Formula & Symmetry & System & lab value & Functional & Remark & Result \\
\hline
In2AsSb & Pmn21 & (100) surface, 4.5 Å film & - & HSEsol & - & EA 3.6 eV \\
monoclinic ordered AlP₀.₅As₀.₅ & Cm, monoclinic & - & - & DFT (PBEsol) & - & Voigt–Reuss–Hill shear modulus 42.55 GPa; Young's modulus (Voigt–Reuss–Hill average) 108.3 GPa; Hill-averaged Poisson ratio 0.273; Vickers hardness predicted by an empirical model 6.425 GPa \\
trigonal ordered MoS₀.₅Se₁.₅ & P3m1, trigonal & In-for-Mo substitution (next to 6 Se), -0.75% equibiaxial strain parallel to (0001), In doping level 12.5% & - & vdW-DF-C09 & doubtful & net μ_spin per cell 0.370 μ_B; maximum local spin moment 0.078 μ_B \\
(110) tetragonal ordered Hf₀.₅Zr₀.₅O₂ surface & I4₁/a, tetragonal & slab thickness = 7.2 Å & - & HSE06@PBE & - & E_vac − E_VBM 7.2 eV \\
(010) orthorhombic ordered W₀.₅Mo₀.₅ surface & Cmmm, orthorhombic & slab thickness = 8.9 Å & - & DFT (PBEsol) & - & average nearest-neighbour interatomic distance 2.662 Å; vertical distance between the film's topmost and bottommost nuclei 6.535 Å; shortest interatomic distance d_min 2.659 Å \\
rhombohedral ordered InSe₀.₅S₀.₅ & R3m, rhombohedral & - & - & PBE+D3(BJ) & doubtful: the cell and its end members may not have kept one structure & mixing enthalpy with respect to R3m InSe and R3m InS 6.160 meV/atom \\
tetragonal yttrium nickel silicide (YNi₂Si₂) & I4/mmm, tetragonal & - & - & MACE-MPA-0 (machine-learned potential) & - & formation energy from the elements -0.9 eV atom⁻¹ \\
Ge1 Sc2 Te4 & - & In-for-Ge substitution in a sheet, substitution level 1/4 & - & DFT (PBEsol) & - & lattice constant a 4.113 Å; thickness excluding van der Waals radii 10.39 Å; average nearest-neighbor distance at the 6-coordinate dopant site 3.035 Å; relative variation of the area per atom 0.210 % \\
beta-SrSi2 & I41/amd & La substituting for Sr, 1 in 10 & - & TPSS & - & density of states within about 0.4 eV of the Fermi energy 0.281 states/eV per atom \\
(112̄0) trigonal Ge4 Si1 Sn1 surface & P3m1, trigonal & 8.2-Å-thick slab passivated with hydrogen & - & DFT (r2SCAN) & - & E_vac − E_VBM 4.7 eV \\
SnSiO4 & Cmmm & - & - & RPBE & - & atomic volume 11 Å3/atom \\
(100) tetragonal Al2 As2 Ga1 Sb1 surface & I4̄m2, tetragonal & slab thickness = 6.3 Å & - & DFT (PBE) & - & EA 4.8 eV \\
quartz (SiO₂) & P3₂21, trigonal & (0001) face, slab thickness = 9.1 Å & SiO2 (amorphous): ionisation energy 9.4 eV & DFT (PBEsol) & - & E_vac − E_VBM 8.4 eV \\
α-SnO & P4/nmm, tetragonal & - & a = 3.802, c = 4.836 Å (tetragonal), density 6.45 g/cm³ (tP4) & PBE+D3(BJ) & - & lattice constant a 3.822 Å; lattice parameter c 4.739 Å; density ρ 6.462 g/cm^3; average nearest-neighbour interatomic distance 2.235 Å; average interlayer spacing 4.739 Å \\
tetragonal tungsten germanide (WGe₂) & I4/mmm, tetragonal & (100) face, slab thickness = 5.0 Å & - & DFT (PBE) & - & density of states within about 0.2 eV of the Fermi energy 0.507 states/eV per atom \\
InTe & R3m & sheet, 3 layers & - & PBE+D3(BJ) & doubtful & average electron effective mass 0.11 m_e \\
In4Se2TeS & - & sheet & - & PET-OMat-S (machine-learned potential) & doubtful: the cell and its end members may not have kept one structure & mixing enthalpy ΔH_mix with respect to In₂SeS and In₂SeTe in the same 2D structure -3.745 meV/atom \\
(0001) beta-Si₃N₄ surface & - & slab thickness = 5.9 Å & Si3N4 (amorphous): electron affinity 2 eV & HSE06@PBE & - & EA 3.4 eV \\
LiPd2Sn & Fm-3m & (110) surface, 4.4 Å film & - & DFT (LDA) & - & electron work function 4.3 eV \\
cubic zirconium platinum germanide (ZrPtGe) & F4̄3m, cubic & (110) face, slab thickness = 8.7 Å & - & DFT (PBEsol) & doubtful: the gap is so narrow that the bands may be crossed or inverted & theoretical smallest direct gap 0.131 eV \\
AlN & Fm-3m & (110) surface, 8.6 Å film & - & PBE+D3(BJ) & - & surface formation energy 3.8 J m⁻² \\
L12 MnNi₃ & - & - & saturation moment per atom 1.1 μB (Cu3Au(L1_2) type, ordered, extrapolated to 0 K, highest reported value) & DFT (LDA) & - & magnetic moment per atom 1.2 Bohr magnetons per atom \\
(110) orthorhombic Ti-Hg-Sn compound Ti₂HgSn surface & Pmmm, orthorhombic & slab thickness = 9.7 Å & - & DFT (LDA) & doubtful: it includes the strain energy of another functional's geometry & surface formation energy 1.3 J m⁻² \\
hexagonal manganese iron arsenide (MnFeAs) & P6̄2m, hexagonal & - & a = 6.263, c = 3.544 Å (diffraction) & DFT (PBE) & - & lattice constant a 6.386 Å; lattice parameter c 3.342 Å; density ρ 7.840 g/cm^3; average nearest-neighbour interatomic distance 2.432 Å; mean interatomic distance between iron and its 4 nearest neighbouring atoms 2.376 Å \\